## MgSiN2 (R-3m), Zn substituting for Mg, 1 in 7
r2SCAN results
lattice constant a: 2.825 Å
lattice constant c: 14.58 Å
mean distance from the doped site to its 6 nearest neighbours: 2.164 Å
change in volume per atom: 0.350 %

## MgHgS2 (R3m), P substituting for S (next to 1 Hg and 3 Mg), 1 in 14
B3LYP results
calculated widest gap near the Fermi level: 1.082 eV
calculated gap between filled and empty levels: 0.846 eV
largest spin moment on one atom: 0.143 μB

## orthorhombic Sn2GeSi5 (No. 25), neutral Ge on the Si site (GeSi) (next to 1 Ge, 2 Si and 1 Sn), 32-atom cell
PBEsol results
mean outward shift of the defect site's first shell of neighbours: 0.040 Å
largest shift of a host atom: 0.041 Å

## trigonal W4S3Se5 (No. 156), neutral Se on the W site (SeW) (site 1 of 4), 36-atom cell, from the pure elements
PBE+rVV10L results
remark: doubtful: it includes the strain energy of another functional's geometry
defect formation energy: 5.0 eV

## monoclinic AlSe (No. 12), two-dimensional structure, 1 layer
r2SCAN results
electron affinity: 3.4 eV

## tetragonal Mo2Ti2CN (No. 119), (100) slab, 4.2 Å film
PBEsol results
surface energy: 2.1 J/m²

## rhombohedral OsSi (No. 146), neutral Si on the Os site (SiOs) (13-fold site), under +1% of biaxial strain in the (111) plane, 32-atom cell, Si-rich
revTPSS results
remark: doubtful: it includes the strain energy of another functional's geometry
defect formation energy: 1.3 eV

## monoclinic PtSnS4 (No. 12), two-dimensional structure, 2 layers
GLLB-SC results
mean electron mass: 0.59 electron masses

## orthorhombic AlGa2AsSb2 (No. 44)
MS2 results
calculated widest gap near the Fermi level: 0.917 eV
calculated gap between filled and empty levels: 0.917 eV

## HfSiC2 (P63mc), neutral Si-on-C antisite (next to 3 Hf and 1 Si), 32-atom cell, from the pure elements
LAK results
remark: doubtful: it includes the strain energy of another functional's geometry
defect formation energy: 5.7 eV

## monoclinic NaOH, (010) slab, 5.1 Å film
r2SCAN results
ionization potential: 4.4 eV

## CaCl2, (001)-oriented slab, about 10 Å thick, with Mg for the outermost Ca
LDA results
electron affinity: 2.6 eV

## rhombohedral TaZr3C4 (No. 166), neutral H at an interstitial site (H_i), 32-atom cell, from the pure elements
PBE results
remark: doubtful: it includes the strain energy of another functional's geometry
defect formation energy: 1.0 eV

## wurtzite ZnO (No. 186), (10-10) slab, 8.4 Å film
MACE-MPA-0+D3(BJ) (machine-learned potential) results
surface energy: 1.2 J/m²

## Ga4PN3 (P-43m)
HSEsol results
calculated band gap: 0.6 eV

## cubic SnSi7 (No. 215), Bi substitutional on Si (BiSi) (next to 3 Si and 1 Sn), 1 in 28
r2SCAN results
remark: doubtful: it includes the strain energy of another functional's geometry
substitution energy: 1.4 eV

## orthorhombic CdPbCs2BrCl5 (No. 47)
PBEsol results
mean electron mass: 0.34 electron masses

## monoclinic La2C2IBr (No. 8), two-dimensional structure, 2 layers
PBE+D3(BJ) results
cleavage energy: 0.2 J/m²

## orthorhombic AlIn2N3 (No. 36)
PET-OMat-S (machine-learned potential) results
volume: 14 Å³ per atom

## trigonal Zn3SeTe2 (No. 156), (11-20) slab, 4.3 Å film
r2SCAN results
ionization potential: 5.8 eV

## hawleyite (CdS)
r2SCAN results
bulk modulus: 61 GPa
expt.: CdS (P63mc): bulk modulus = 59 GPa

## sphalerite-type CdTe
PET-OMAD-S (machine-learned potential) results
volume: 34 Å³ per atom
expt.: volume = 34.01 Å³/atom (diffraction)

## Ti2SO3 (Amm2)
PBEsol results
remark: doubtful: the cell and its end members may not have kept one structure
energy of mixing from TiO2 and TiS2 in the P42/mnm structure: 100.1 meV/atom

## LiC (Immm), (100) surface, 9.1 Å film
r2SCAN results
surface energy: 0.6 J/m²